Simulation summary

formula & space group & system & functional & remark & formation energy [eV per atom] & expt. \\
\hline
Ga4SrO7 & #15 & - & HSE & - & -2.19 & - \\
LaFe & R-3m & - & WC & doubtful: it includes the strain energy of another functional's geometry & 0.11 & - \\
Y2ScN3 & Cmc21 & - & DFT-LDA & doubtful: it includes the strain energy of another functional's geometry & -1.98 & - \\
Mo2Cr2CN3 & P3m1 & - & GGA-PBEsol & - & -0.53 & - \\
Bi3Ag4Ca4Sb & #6 & - & TM & doubtful: it includes the strain energy of another functional's geometry & -0.57 & - \\
AgPtRh & #129 & - & r²SCAN & - & -0.02 & - \\
Cu4TiTe4 & I-42m & - & GGA-PBEsol & - & -0.27 & - \\
CaMg3Mo4O16 & C2 & - & MS2 & doubtful: it includes the strain energy of another functional's geometry & -2.44 & - \\
Ru4NbTi3 & #123 & - & GAM & doubtful: it includes the strain energy of another functional's geometry & -0.59 & - \\
Sn5Pb3Se8 & Cm & - & rev-vdW-DF2 & - & -0.50 & - \\
NbTi2Mo2S10 & Cm & sheet, 1 layer & r2SCAN+D3(BJ) & - & -1.11 & - \\
Pb2Sc6S & #164 & - & MACE-MPA-0 (machine-learned potential) & - & -0.63 & - \\
Sn2La4O & #139 & - & r2SCAN+D3(BJ)-ATM & - & -1.49 & - \\
RhIrLa2B2N2 & #115 & - & GGA-PBEsol & - & -1.18 & - \\
SnPbMgSe3 & #156 & - & r²SCAN & - & -0.80 & - \\
Al2Cu3Y2 & #12 & - & r²SCAN & - & -0.37 & - \\
Ti5MoZn4 & P4/mmm & - & SevenNet-l3i5 (machine-learned potential) & - & -0.23 & - \\
GaZn3Pd2Ir4Fe2Ti4 & #42 & - & MACE-MPA-0 (machine-learned potential) & - & -0.57 & - \\
ordered Hg0.25Zn0.75Se0.25Te0.75 & #160 & - & r2SCAN+SOC & doubtful: it includes the strain energy of another functional's geometry & -0.50 & - \\
AgCu5Sc4 & #38 & - & SG4 & - & -0.21 & - \\
InHf6N & #148 & - & r²SCAN & - & -0.55 & - \\
Ti12CO3N2 & #35 & - & r²SCAN & - & -1.61 & - \\
Bi2CaSr4O2 & #123 & - & GGA-PBEsol & - & -1.80 & - \\
VO & #166 & - & r²SCAN & - & -1.84 & VO (face-centred cubic, Fm-3m): formation enthalpy = -431.8 kJ/mol (298 K) \\
Cu2GeSe3 & #9 & - & TM & doubtful: it includes the strain energy of another functional's geometry & -0.15 & formation enthalpy = -170 kJ/mol, or -0.3 eV per atom (at 298 K, by electromotive force measurements) \\
YLiI4 & #10 & - & r2SCAN+D3(BJ) & - & -1.80 & - \\
MgBa2O3 & #15 & - & GGA-PBEsol & - & -2.63 & - \\
ordered Mg0.25Hg0.25Zn0.5Te & #82 & - & GGA-PBEsol & - & -0.43 & - \\
Lu3In3Te2Se4 & P1 & - & HSE & - & -1.29 & - \\
BiSc3S6 & #11 & - & r²SCAN & - & -1.74 & - \\
InZr4GeN2 & #187 & - & HSE & doubtful: it includes the strain energy of another functional's geometry & -1.22 & - \\
ordered ZnGeSb0.5As1.5 & #5 & - & GGA-PBEsol & - & -0.07 & - \\